DFT results

MACE-MPA-0 (machine-learned potential) gives Mg₂Ni (I4/mcm) an average volume per atom of 17.4 Å^3/atom. As measured, Mg2Ni (P6222) has a volume of 17.25 Å³/atom (diffraction).
WC gives ordered Ge₀.₅Sn₀.₅S₂ (I4̄) (remark: doubtful) a hole eff. mass (directional harmonic avg.) of 0.588 m_0.
PET-OMat-S (machine-learned potential) predicts that GaY₂BN₄ (P3m1) has a heat of formation of -0.64 eV/atom.
DFT (PBEsol) predicts that Zr₂MoRu₃Si₃ (Amm2) (+1% uniaxial strain along [100]) has a D(E) averaged from about 0.2 eV below to about 0.2 eV above E_F of 0.575 states/eV per atom, an E(ε) − E(0) of 0.675 meV per atom and a uniaxial stress (+ tensile, − compressive) of 1.363 GPa.